Simulation summary

## Si4 Ti3 Zr1 (Pmmm, no. 47)
DFT (PBEsol) results
cell parameter a: 3.687 Å
lattice parameter b: 4.253 Å
cell parameter along the c axis: 7.641 Å
crystallographic density Dx: 4.812 g/cc
mean nearest-neighbour distance: 2.631 Å
minimum first-shell coordination distance d_min of Si: 2.599 Å

## Sn6GePb9 (R3m)
DFT (PBE) results
heat of formation: 0.18 eV per atom

## Co1 Ni1 Si4 (R-3m, no. 166), +0.5% equibiaxial strain in (10-10)
SevenNet-l3i5 (machine-learned potential) results
strain energy Es: 0.353 meV per atom
avg. in-plane stress (+ = tension): 0.886 GPa

## tantalum disulfide (R-3m, no. 166)
r²SCAN+rVV10 results
N(E) within ~0.2 eV of EF: 0.487 states/eV per atom
mean Fermi velocity ⟨vF⟩: 5.431 10⁵ m/s

## PtFe (Pm-3m)
r2SCAN meta-GGA results
remark: not the ground state
magnetization M: 1.82 μB per atom
lab value: PtFe (P4/mmm): net moment = 1.7 μB/atom

## In6 Se7 (P21/m, no. 11), +0.8% equibiaxial strain in (001)
r²SCANh results
remark: doubtful
calculated Eg: 0.72 eV
lab value: unstrained In6 Se7 (P21/m): band gap = 0.52 eV (thermal activation of intrinsic conductivity)

## B2 Mn1 Mo1 W1 (Cmmm, no. 65)
DFT (PBEsol) results
mean atomic volume: 10.4 Å3/atom

## In1 Mn1 Ni2 (Fm-3m, no. 225)
r2SCAN meta-GGA results
magnetization M: 1.22 μB per atom
lab value: saturation moment per atom = 1.1 μB (powder, ground-state spontaneous magnetisation)

## N2 Sc1 Y1 (R-3m, no. 166)
SCAN results
calculated Eg: 0.40 eV

## Au3 Cd1 Ni1 Se4 (P-43m, no. 215), at the lattice parameters of Ag3CdNiSe4
DFT (PBE) results
mean nearest-neighbour distance: 2.561 Å
avg. NN distance at the Au site (4 neighbors): 2.599 Å

## hafnium nitride (P63/mmc, no. 194)
DFT-LDA results
remark: doubtful
mean nearest-neighbour distance: 2.236 Å

## Cl5 Cs2 I1 Sn1 (I4mm, no. 107), -1.5% equibiaxial strain in (100)
DFT (PBE) results
calculated Eg: 1.63 eV

## Mn1 Re1 Sb2 Yb1 (P3m1, no. 156), -1.5% uniaxial strain parallel to [0001]
DFT (PBE) results
remark: 4f levels left out
calculated Eg: 0.00 eV

## C3 Ge1 Pb3 Sn1 (P3m1, no. 156), pressurized to 6 GPa
SCAN results
N(E) within ~0.2 eV of EF: 0.187 states/eV per atom

## gallium antimonide-I
DFT-LDA results
remark: without LO-TO splitting
highest Γ-point phonon frequency: 228 1/cm
lab value: highest zone-centre phonon = 226 cm⁻¹ (by Raman scattering, on a bulk sample)

## gallium bismuthide (P4/mmm, no. 123), at the lattice parameters of GaSb
DFT (PBE) results
mean nearest-neighbour distance: 3.256 Å
avg. NN distance at the Bi site (12 neighbors): 3.259 Å